Calculated properties

With HLE17, we obtain for 1T-hafnium(IV) selenide (P-3m1) (+1.5% uniaxial strain along [1-100]) (remark: doubtful) a mean electron mass of 0.56 electron masses. With PBEsol, we obtain for ordered Al0.8Ga0.2As (I-4) (remark: doubtful) a mean electron mass of 0.32 electron masses. Calculations on Cd2Pb2SSe3 (Cm) (at 4.5 GPa) with r²SCAN (remark: doubtful) yield a mean electron mass of 0.21 electron masses. Calculations on m-zirconium oxide (+4.5% shear strain between [100] and [010]) with vdW-DF2 yield a mean electron mass of 2.30 electron masses. With OFR2, we obtain for BiCa2O9ScSn2 (Cmmm) a mean electron mass of 0.60 electron masses. With AM05, we obtain for CsHgLiTe2 (I-4m2) a mean electron mass of 0.13 electron masses. Calculations on Zn4SSe3 (Amm2) (-1% uniaxial strain along [010]) with LMBJ yield a mean electron mass of 0.22 electron masses. Calculations on ordered Sc2Te0.5Se2.5 (C2) (+1.2% uniaxial strain along [100]) with HSE06 (remark: doubtful) yield a mean electron mass of 1.08 electron masses. With r2SCAN+D3(BJ), we obtain for C17H10N5O8Te4 (P-1) a mean electron mass of 3.11 electron masses. With r2SCAN-L, we obtain for cinnabar-type mercury oxide a mean electron mass of 1.84 electron masses. Calculations on CdMgSe6Zn4 (P3m1) (-2.25% uniaxial strain along [1-100]) with HSE06 yield a mean electron mass of 0.14 electron masses. Calculations on Ga3O14SbSi2Sr3 (P321) with PBEsol yield a mean electron mass of 0.43 electron masses. With r²SCAN, we obtain for ClFH4Na6 (C2/m) a mean electron mass of 0.51 electron masses. With r²SCAN, we obtain for CsHgN3O6 (R3) a mean electron mass of 0.45 electron masses. Calculations on I2OSe (Pmmn) with AK13 yield a mean electron mass of 0.42 electron masses. With PBEsol, we obtain for Al3InO8Zn2 (Cm) a mean electron mass of 0.29 electron masses. With HISS, we obtain for CdO2Sn (Pmm2) (at 8 GPa) a mean electron mass of 0.28 electron masses. Calculations on Ruddlesden-Popper Ba2O4Zr (I4/mmm) with r²SCAN (remark: doubtful) yield a mean electron mass of 0.56 electron masses. With r2SCAN+D3(BJ), we obtain for C6H2B2Cl2Se4 (P-1) a mean electron mass of 1.17 electron masses. With PBEsol, we obtain for GdAsO4 (I41/a) (on the lattice of GdTaO4) a mean electron mass of 3.98 electron masses. Calculations on CClN (I4mm) (at 4.5 GPa) with HSE06+D3 (remark: doubtful: two programs disagree under rVV10) yield a mean electron mass of 1.03 electron masses. Calculations on Li2CdSiSe4 (I-42m) with PBEsol yield a mean electron mass of 0.19 electron masses. With r2SCAN+SOC, we obtain for InSbS3 (P3m1) a mean electron mass of 0.27 electron masses. With r²SCAN, we obtain for hexasodium disilicate (Na6Si2O7) (P2/c) a mean electron mass of 0.49 electron masses. Calculations on BaBi4O12Sr (C2/m) (-0.8% biaxial strain in the (001) plane) with mBJ yield a mean electron mass of 0.64 electron masses. With TASK, we obtain for C6H13ClN2 (Cmc21) (at 3 GPa) a mean electron mass of 1.25 electron masses. With r²SCAN, we obtain for Cs4O5W (I4) a mean electron mass of 0.55 electron masses. Calculations on AlGaO8V2 (P-1) with r²SCAN yield a mean electron mass of 2.62 electron masses. With r²SCAN, we obtain for CsF3K2 (P-3m1) a mean electron mass of 0.47 electron masses. With PBEsol, we obtain for bismuth oxyselenide (Bi2O2Se) (I4/mmm) (-1.6% uniaxial strain along [100]) a mean electron mass of 0.16 electron masses. In the lab, unstrained Bi2O2Se (tetragonal anti-ThCr2Si2 type, I4/mmm) shows an electron mass of 0.17 m_e (single crystal, in the basal plane, Shubnikov-de Haas). With mBJ, we obtain for Cu2MgSSiTe3 (Pc) a mean electron mass of 0.50 electron masses. Calculations on Cl4F2K2S (I4/mmm) with PBEsol yield a mean electron mass of 0.75 electron masses.